crystal, space group, case, functional, remark, result, measured
Pt2Ca2Mg, "Immm, #71", -, PBEsol, -, density of states within about 0.2 eV of the Fermi energy 0.409 states/eV per atom; direction-averaged Drude plasma frequency 4.905 eV; direction-averaged ρλ 14.49 10⁻¹⁶ Ω m², -
ZnAuPtSr, "R3m, #160", -, MACE-MPA-0 (machine-learned potential), -, modulus of rigidity (Hill average) 26.48 GPa; E_VRH 69.57 GPa; second-order elastic constant C11 115.2 GPa; second-order elastic constant C12 54.72 GPa; second-order elastic constant C13 36.27 GPa; second-order elastic constant C33 86.15 GPa, -
Ba2IrZnN, P4/mmm, +1% uniaxial strain along [110], MACE-MPA-0 (machine-learned potential), -, volume 27 Å3/atom, -
Rb2CsNbSe4, I-42m, -, SG4, without LO-TO splitting, ω_max(Γ) 315 cm-1, -
PbSiO4, "P2221, #17", -, HSE06, -, computed E_gap 3.0 eV, -
Al2PtRu3Ti2, "I-4m2, #119", -, r2SCAN+SOC, -, E_f -1.0 eV per atom, -
SnAuAg4, "C2, #5", [001] axis strained uniaxially by -2.4%, PBEsol, without LO-TO splitting, ω_max(Γ) 171 cm-1, -
PtNiAgAl3, P4mm, on the lattice of PtNiCuAl3, PBEsol, -, density of states within about 0.2 eV of the Fermi energy 0.277 states/eV per atom, -
GaAgSc, "P-6m2, #187", -, rSCAN, -, E_f -0.5 eV per atom, -
ordered Ga0.25In0.75P0.75Sb0.25, "Cm, #8", -, r2SCAN, -, lowest zone-center optical phonon frequency (negative if imaginary) 34.33 cm-1, -
Sn3PO4F3, R3, -, PBEsol, -, volume 17 Å3/atom, volume = 17.34 Å³/atom (diffraction)
CuCsC2, "P42/mmc, #131", [110] axis strained uniaxially by -0.75%, r2SCAN, -, volume 28 Å3/atom, -